Calculated properties

1. SiO2 (P6222): AM05 mean atomic volume 14 Å3/atom; vs measured: volume = 13.23 Å³/atom (diffraction)
2. B3PAsSb (P3m1): LDA mean atomic volume 14 Å3/atom
3. spinel cadmium indium selenide (Fd-3m), uniaxially strained by +0.8% along [111]: PBE a-axis lattice constant 11.59 Å, theoretical density 5.613 g cm⁻³, mean nearest-neighbour distance 2.726 Å, shortest In nearest-neighbour distance 2.789 Å, maximum distance from In to its first-shell neighbors 2.792 Å, average transverse strain -0.197 %; vs measured: unstrained CdIn2Se4 (tetragonal pseudocubic, P-42m): density = 5.54 g/cm³
4. CoAuCu2Sn4 (P2/m): PBEsol DOS near EF (about ±0.2 eV) 0.492 states/eV per atom
5. Mo2VCsO8 (P-3m1), at p = 4 GPa: PW91 maximum spin magnetic moment on a single atom 1.536 Bohr magnetons
6. ZrHfCo4Si4 (C2/m), (100) biaxial strain, ε∥ = +1.5%, ε⊥ = 0: PBE mean nearest-neighbour distance 2.389 Å, shortest Zr nearest-neighbour distance 2.928 Å, maximum distance from Zr to its first-shell neighbors 3.072 Å
7. Pd4ZnPb (P-6m2): PBEsol DOS near EF (about ±0.2 eV) 0.398 states/eV per atom
8. NbLa3O7 (Cmcm), uniaxially strained by +2.4% along [100]: r²SCAN computed Eg^dir 3.469 eV
9. CaCo2O4 (Fd-3m): r²SCAN theoretical density 4.913 g cm⁻³, mean nearest-neighbour distance 1.971 Å, a-axis lattice constant 8.435 Å, smallest separation between any cobalt atom and another atom 1.942 Å
10. Sb2Se2Te (R-3m), uniaxially strained by -0.5% along [1-100]: LDA (remark: doubtful: the gap is so narrow that the bands may be crossed or inverted) computed Eg^dir 0.067 eV
11. anhydrite (CaSO4) (Cmcm), -2.4% biaxial strain in the (001) plane: PBEsol harmonic average of the effective mass of holes over crystal directions 3.150 m₀, strain energy Es 9.254 meV atom⁻¹, average in-plane normal stress (+ tensile, − compressive) -4.704 GPa
12. cubic BaTiO3 (Pm-3m), -4.5% biaxial strain in the (110) plane: rigid-ion Morse (force field) mean atomic volume 12 Å3/atom; vs measured: unstrained BaTiO3 (Pm-3m): volume = 13.61 Å³/atom (diffraction)
13. Sc5AlN6 (P31m), on the lattice of Ga5AlN6: vdW-DF-cx harmonic average of the effective mass of holes over crystal directions 1.874 m₀
14. AlGaSb2 (C2/m): PET-OMAD-S (machine-learned potential) formation energy 0.0 eV per atom
15. lanthanum aluminium oxide (I4/mcm): PBEsol theoretical density 6.564 g cm⁻³, mean nearest-neighbour distance 2.024 Å, a-axis lattice constant 5.336 Å, unit-cell parameter c 7.602 Å, smallest separation between any aluminum atom and another atom 1.900 Å; vs measured: LaAlO3 (perovskite, R-3c): density = 6.532 g/cm³ (from unit-cell volume)
16. Mn2Te3 (R-3): PBEsol theoretical density 7.581 g cm⁻³, mean nearest-neighbour distance 2.619 Å, a-axis lattice constant 6.618 Å, unit-cell parameter c 17.07 Å, ⟨d⟩ from the Te site to its 4 NNs 2.620 Å